First-principles data

Ga4BP5 (space group R3m) | r²SCAN+SOC | calculated lowest direct bandgap 0.921 eV
PbMg$_3$SrN$_4$ (space group Cm, #8) | HSE12 | calculated lowest direct bandgap 1.676 eV
C6H8N3O5Re (space group P-1) | HSE06+D3(BJ) | calculated lowest direct bandgap 4.464 eV
BeAs$_2$ (space group C2/c, #15) | PBEsol+D3(BJ) | calculated lowest direct bandgap 0.309 eV
Ti2PtSe6 (space group C2/m), at 1.5 GPa | HISS (remark: doubtful) | calculated lowest direct bandgap 0.358 eV
orthorhombic PbO, +3.6% biaxial strain in the (100) plane, other dimensions held | MGGAC | calculated lowest direct bandgap 2.862 eV; vs measured: unstrained PbO (P4/nmm): smallest direct gap = 2.84 eV (300 K, optical absorption)
C$_{18}$H$_{12}$N$_4$ (space group P$\bar{1}$, #2), +3% biaxial strain in the (001) plane | HSE06+D3 | calculated lowest direct bandgap 2.453 eV
GaP (space group R$\bar{3}$m, #166), +1.5% shear strain between [11-20] and [1-100] | DFT (PBEsol) | calculated lowest direct bandgap 1.087 eV; vs measured: unstrained GaP (zincblende, F-43m): smallest direct gap = 2.78 eV (300 K)